Computed values

With HSE06, we obtain for Cs3AsF6 (No. 225) a calculated smallest direct gap of 5.716 eV.
With r2SCAN+rVV10, we obtain for ZrSeS (P-3m1) a calculated smallest direct gap of 0.981 eV.
With r2SCAN+rVV10, we obtain for Sn2ZnO2Cl2 (C2/m) a calculated smallest direct gap of 2.790 eV.
With HSE06, we obtain for InGa2Al3As6 (No. 146) a calculated smallest direct gap of 1.646 eV.
Calculations on RbTaP2O8 (No. 12) (+1% [001] uniaxial strain) with r²SCAN yield a calculated smallest direct gap of 4.012 eV.
With LDA, we obtain for CsNbS3 (No. 38) a calculated smallest direct gap of 1.572 eV.
Calculations on Mg3ZnSe3Te (No. 25) (in the unit cell of Cd3ZnSe3Te) with MN12-SX yield a calculated smallest direct gap of 2.422 eV.
With HSE06, we obtain for BaSrPb4O6 (No. 38) (in the unit cell of BaSrSn4O6) a calculated smallest direct gap of 2.019 eV and a m_h* (harmonic average over directions) of 0.460 m_0.
With LDA, we obtain for YScRh2Te2 (No. 115) a calculated smallest direct gap of 0.566 eV.
As measured, unstrained SiO2 (P42/mnm) has an optical gap of 8.75 eV (single crystal, 290 K, optical absorption threshold). With evGW@r2SCAN, we obtain for high quartz (silica) (-1.2% [0001] uniaxial strain) a calculated smallest direct gap of 10.04 eV.
With HSE06, we obtain for PbIn2SnO6 (No. 148) (under 3 GPa pressure) a calculated smallest direct gap of 3.092 eV.
With MN15, we obtain for MgNa2SnSe4 (I-4) (on the lattice of MgAg2SnSe4) a calculated smallest direct gap of 4.205 eV.
Measurements on unstrained MgSiO3 (enstatite, Pbca) find a band gap of 8.8 eV (300 K, normal-incidence specular reflectance). Calculations on MgSiO3 (magnesium metasilicate) (No. 14) ((100)-plane biaxial strain: +3%, cell clamped out of plane) with DD-PBE0 yield a calculated smallest direct gap of 8.393 eV.
In the lab, unstrained SiC (3C, F-43m) shows a smallest direct gap of 6.0 eV (298 K). With PBE0, we obtain for 3C-SiC (F-43m) (+1% biaxial strain in the (111) plane) a calculated smallest direct gap of 6.450 eV.
Calculations on AgZn2GaS2Se2 (No. 8) with HSEsol yield a calculated smallest direct gap of 1.321 eV.
Calculations on Ba2InSbO6 (P4/mmm) with r2SCAN-L (remark: doubtful: the gap is so narrow that the bands may be crossed or inverted) yield a calculated smallest direct gap of 1.228 eV.
Calculations on CuAsSe4 (C2/c) with r²SCAN yield a calculated smallest direct gap of 0.461 eV.
Calculations on BSiSbN4 (No. 146) with r²SCAN yield a calculated smallest direct gap of 3.197 eV.
With PBEsol+D3(BJ), we obtain for C14N2H6SeS (No. 1) a calculated smallest direct gap of 1.664 eV.
Calculations on Pb2GeO4 (lead orthogermanate) (No. 26) with vdW-DF-cx yield a calculated smallest direct gap of 0.198 eV.
Calculations on monoclinic AgCNS (-0.5% (100) biaxial strain) with LC-ωPBE yield a calculated smallest direct gap of 8.869 eV.
With PBEsol, we obtain for KTlCdSiS4 (I222) a calculated smallest direct gap of 2.745 eV.
Calculations on ZnHgSe2 (No. 11) with HSE06 yield a calculated smallest direct gap of 1.190 eV.
Calculations on BaCa2GaO4F (I4/mcm) (-3% biaxial strain in the (001) plane) with HSE06 yield a calculated smallest direct gap of 6.267 eV, an energy difference ΔE with respect to the unstrained lattice of 18.43 meV atom⁻¹ and a direction-averaged in-plane stress σ_ip (positive for tension) of -7.330 GPa.